Simulation summary

According to GFN1-xTB (tight binding), 2H-elemental silicon (under biaxial strain of -1.5% in the (10-10) plane) has a volume of 21.6 Å³ per atom. In experiments on unstrained Si (Fd-3m), the volume is 20.02 Å³/atom (298 K, diffraction).
According to MVS, Ti3TeSe5 (P31m) has a density of states within about 0.4 eV of the Fermi level of 0.316 states/eV per atom.
According to DD-r²SCANH+SOC, monoclinic InGa2AlP4 (Pm) has a calculated band gap of 2.15 eV.
According to DFT-PBEsol, tetragonal CdY2ScN (P4/mmm) has a lowest optical phonon at the zone centre (negative if imaginary) of 102.0 cm⁻¹.
According to LAK, Ba2MgSi (Amm2) (remark: doubtful: it includes the strain energy of another functional's geometry) has an energy of formation of -0.19 eV per atom.
According to vdW-DF-cx, rhombohedral K4ZnSb2 (R-3m) has an elastic constant C33 of 35.11 GPa, an elastic constant C44 of 2.25 GPa, a Poisson's ratio (Hill average) of 0.330, a longitudinal speed of sound in a polycrystal of 2.895 km/s, a transverse speed of sound in a polycrystal of 1.458 km/s and an elastic Debye temperature of 139.9 K.
At the DFT-PBEsol level, Mg3BN3 (P63/mmc) (-1.5% uniaxial strain along [1-100]) shows an energy relative to the unstrained cell of 0.884 meV/atom and a uniaxial stress, positive in tension of -1.477 GPa.
At the vdW-DF3-opt2 level, CsGaTe2 (P-1) shows a mean electron mass of 0.50 electron masses.
According to RS-DDH, triclinic BaCaGe4O10 (P1) has a calculated smallest direct gap of 5.192 eV.
At the DFT-r2SCAN level, trigonal ZnNbF6 (P312) (under an applied pressure of 15 GPa) shows a volume of 10.8 Å³ per atom.
At the PET-OMat-S (machine-learned potential) level, tetragonal NiAl4Pb (P4/mmm) shows a shear modulus (Hill average) of 12.84 GPa, a Young's modulus (Hill average) of 36.02 GPa, an elastic constant C11 of 131.8 GPa, an elastic constant C12 of 35.75 GPa, an elastic constant C13 of 36.51 GPa and an elastic constant C33 of 85.37 GPa.
At the HISS level, triclinic AuGaTe2 (P1) (remark: doubtful: it relaxed to a cell whose proportions differ from the given one's by over 8%) shows a calculated band gap of 1.37 eV.
According to r²SCAN+D3(BJ), rutile GeO2 (P42/mnm) (-1% uniaxial strain along [110]) has a lowest optical phonon at the zone centre (negative if imaginary) of 162.1 cm⁻¹, a mean electronic relative permittivity of 3.970 and a long-wavelength refractive index (mean over directions) of 1.992. In experiments on unstrained GeO2 (P42/mnm), the electronic permittivity is 4.1 (in the basal plane). In experiments on unstrained GeO2 (tetragonal, rutile, P42/mnm), the refractive index is 2.05.
According to DFT-HSE06, monoclinic MgZnHf4In6 (C2/m) has a calculated band gap of 0.00 eV.
At the DFT-HSE06 level, orthorhombic Ta7Mo (Cmmm) (under biaxial strain of -0.8% in the (010) plane) shows a volume of 17.6 Å³ per atom.
At the TM level, cubic CuZn3Te4 (P-43m) (under biaxial strain of -1% in the (110) plane) shows a density of states within about 0.2 eV of the Fermi level of 0.498 states/eV per atom.
At the rMS-RPBEl level, Ca2ScRuO6 (Fm-3m) (remark: not the ground state) shows a calculated band gap of 0.27 eV.
According to r²SCAN+D3(BJ), monoclinic Mo3SSe4Te (Cm) (under biaxial strain of -3.6% in the (100) plane) has a volume of 20.1 Å³ per atom.
At the DFT-r2SCAN level, CuCdAlS3 (Cm) (+2% biaxial strain in the (001) plane, other dimensions held) shows a lowest optical phonon at the zone centre (negative if imaginary) of 62.94 cm⁻¹.
According to SevenNet-0 (machine-learned potential), hexagonal Zr4GaN2S (P-6m2) has an elastic constant C44 of 60.09 GPa, a Poisson's ratio (Hill average) of 0.332, a longitudinal speed of sound in a polycrystal of 5.726 km/s, a transverse speed of sound in a polycrystal of 2.872 km/s and an elastic Debye temperature of 382.2 K.
According to DFT (LDA), SrMgIn4Pd2 (Immm) has a density of states within about 0.2 eV of the Fermi level of 0.382 states/eV per atom.
At the DFT-PBEsol level, InAl3P3Sb (Amm2) (on the lattice of GaAl3P3Sb) (remark: without LO-TO splitting) shows a top optical phonon of 426 cm⁻¹.
According to DFT (LDA), trigonal ZrAs2O6F2 (P-3m1) (under an applied pressure of 4 GPa) has a calculated band gap of 3.67 eV.
According to MACE-MPA-0 (machine-learned potential), rhombohedral Ba2AuO2I (R-3m) has a volume of 29.9 Å³ per atom.
At the PET-OMat-S (machine-learned potential) level, hexagonal SrAuSi (P6_3/mmc) shows a volume of 24.9 Å³ per atom.
At the PET-OMat-S (machine-learned potential) level, tetragonal V2Pt3 (I4/mmm) shows a volume of 14.5 Å³ per atom.
At the DFT-HSE06 level, HfSH2 (I4mm) shows a calculated band gap of 1.18 eV.
At the TASK level, orthorhombic SrYAgTe3 (Cmcm) shows a calculated smallest direct gap of 2.001 eV.
According to DFT (LDA), In4AuCu (I422) has a density of states within about 0.2 eV of the Fermi level of 0.393 states/eV per atom.
At the DFT-HSE06 level, Ca2CuSi (Fm-3m) shows an elastic constant C44 of 42.39 GPa, a Poisson's ratio (Hill average) of 0.279, a longitudinal speed of sound in a polycrystal of 5.027 km/s, a transverse speed of sound in a polycrystal of 2.784 km/s and an elastic Debye temperature of 325.9 K.
According to DFT-PBEsol, monoclinic ordered LaSn0.25Ge0.75 (Cm) has a bulk modulus of 67 GPa.
According to HLE17, tetragonal AgCd2GaSe4 (I-4) has a mean electron mass of 0.13 electron masses.